DFT results

## Ga5 Sn1 Sr5 (space group P-6m2)
PBEsol results
average DOS within approximately ±0.4 eV of the Fermi level: 0.371 states/eV per atom

## Ba2 Bi1 Br1 (space group R-3m)
r2SCAN results
theoretical minimum vertical band gap: 1.222 eV

## Bi1 Mg1 Zr1 (space group P4/nmm)
r2SCAN results
enthalpy of formation: -0.44 eV atom⁻¹

## O1 Pb1 (space group P4/nmm)
LDA results
electron band mass: 0.25 m_0

## F3 In1 (space group R-3c)
mBJ results
electron band mass: 0.66 m_0

## Zn5HgSe3Te3 (space group P3m1)
SevenNet-l3i5 (machine-learned potential) results
enthalpy of formation: -0.49 eV atom⁻¹

## Al6 Hf1 Zn2 Zr3 (space group R3m)
r2SCAN results
mean atomic volume: 17.1 Å^3/atom

## C2 Cl6 Zn1 (space group P21/c), P = 2 GPa
HSE12 results
theoretical minimum vertical band gap: 5.227 eV

## Al1 N1 (space group F-43m), P = 12 GPa
HSE06 results
lattice parameter a: 4.291 angstrom
density: 3.446 g/cm³
mean distance to the closest neighbouring atom: 1.858 angstrom
minimum first-shell coordination distance d_min of Al: 1.858 angstrom
distance from Al to its farthest first-shell neighbor: 1.858 angstrom
relative change in volume ΔV/V0: -4.970 %
experiment: Al1 N1 (phase not stated) at ambient pressure: density 3.26 g/cm³ (298 K, hexagonal); Al1 N1 (zincblende, F-43m) at ambient pressure: a = 4.38 Å (298 K)

## Co1 Pt9 W2 (space group P4/mmm)
PBEsol results
mean atomic volume: 14.8 Å^3/atom

## BaSrFeSbO6 (space group F-43m)
SevenNet-0 (machine-learned potential) results
VRH shear modulus G: 82.47 GPa
Young's modulus E in the Hill approximation: 207.2 GPa
C11: 230.6 GPa
C12: 97.27 GPa
C44: 95.09 GPa
νH: 0.256

## Cu2 In1 Ni2 Sc1 (space group P-4m2)
PBEsol results
mean atomic volume: 13.7 Å^3/atom

## Ca4 Mg1 Sr1 (space group P4/mmm)
WC results
enthalpy of formation: -0.02 eV atom⁻¹

## CrFe2Ru (space group P4mm)
RPA@PBEsol results
remark: not the ground state; doubtful: it includes the strain energy of another functional's geometry
total-energy difference E − E_I4/mmm: -40.92 meV/atom

## Cl5 Cs3 Mn1 (space group I4/mcm)
HSE06 results
bulk elastic modulus: 11 GPa

## O3 Sc2 (space group R3m)
PBEsol results
static dielectric constant: 25.6
experiment: O3 Sc2 (Ia-3): static permittivity 14.5

## C2 Cr3 Hf4 N5 (space group R3m)
SevenNet-0 (machine-learned potential) results
remark: without LO-TO splitting
highest-frequency Γ mode without LO–TO splitting: 634 cm^-1

## C5H11NO2 (space group P21/c), P = 2 GPa
MACE-MPA-0+D3(BJ) (machine-learned potential) results
remark: without LO-TO splitting
highest-frequency Γ mode without LO–TO splitting: 3456 cm^-1

## Co2 Nb1 Ru4 Ti1 (space group Pmm2)
PBEsol results
average DOS within approximately ±0.2 eV of the Fermi level: 1.182 states/eV per atom

## B20 CoGe, ε_biax = -0.75% in the (111) plane
r2SCAN results
lattice parameter a: 4.564 angstrom
density: 9.190 g/cm³
mean distance to the closest neighbouring atom: 2.353 angstrom
minimum first-shell coordination distance d_min of Co: 2.349 angstrom
distance from Co to its farthest first-shell neighbor: 2.823 angstrom
ε⊥ (normal to the (111) plane): 0.563 %
experiment: unstrained CoGe (Ni3Sn4 type, C2/m): density 8.24 g/cm³ (pycnometric); unstrained CoGe (P213): a = 4.64 Å (295 K, powder X-ray diffraction)

## As1 In2 Sb1 (space group P-4m2), -1% uniaxial deformation along [110]
SevenNet-l3i5+D3(BJ) (machine-learned potential) results
mean atomic volume: 31.7 Å^3/atom

## Ca1 O2 V1 (space group C2/m)
LDA results
maximum spin magnetic moment on a single atom: 1.775 Bohr magnetons

## As1 Bi3 S3 (space group P21/m)
SOGGA results
mean atomic volume: 26.0 Å^3/atom

## N1 Sc3 Zn1 (space group Cmcm)
PBEsol results
mean atomic volume: 16.5 Å^3/atom

## Ca1 Sb2 Sc1 (space group I4/mmm), ε_biax = +3.6% in the (001) plane, all other strains zero
HSE06 results
theoretical E_gap: 0.00 eV

## C2 Cr3 (space group Cmcm), ε_biax = +3% in the (001) plane
HSE06 results
average DOS within approximately ±0.2 eV of the Fermi level: 0.445 states/eV per atom
strain energy: 29.44 meV/atom
average of the two in-plane principal stresses (tension taken as positive): 17.12 GPa

## Mg1 O2 Sn1 (space group Pmn21), in the CdSnO2 lattice
r2SCAN results
harmonic mean of the directional hole effective masses: 1.149 m_0

## Au1 Ni3 (space group I4/mmm), in the Ni3Cu lattice
HSE12s results
remark: doubtful: the run may have ended in a false, metastable or unconverged electronic or spin state
average DOS within approximately ±0.2 eV of the Fermi level: 0.271 states/eV per atom
near-EF spin polarization: -38.31 %
maximum spin magnetic moment on a single atom: 0.971 Bohr magnetons

## Cl5 Cs2 Tl1 (space group I4mm)
AM05 results
mean atomic volume: 38.8 Å^3/atom
experiment: Cl5 Cs2 Tl1 (Pnma): volume 32.49 Å³/atom (diffraction)

## chalcopyrite LiInS2
r2SCAN results
theoretical minimum vertical band gap: 2.742 eV
experiment: LiInS2 (orthorhombic wurtzite-type (beta-NaFeO2 type), Pna21): band gap 3.57 eV (single crystal, 300 K, optical absorption edge)

## 1T-VSe2 (space group P-3m1), P = 1.5 GPa
LDA results
average DOS within approximately ±0.2 eV of the Fermi level: 0.824 states/eV per atom
average Fermi velocity: 2.806 10⁵ m/s
near-EF spin polarization: 0.29 %
maximum spin magnetic moment on a single atom: 0.306 Bohr magnetons

## GeClI (space group Pnma), on the lattice of SnClI
HSE06@PBE results
theoretical minimum vertical band gap: 2.960 eV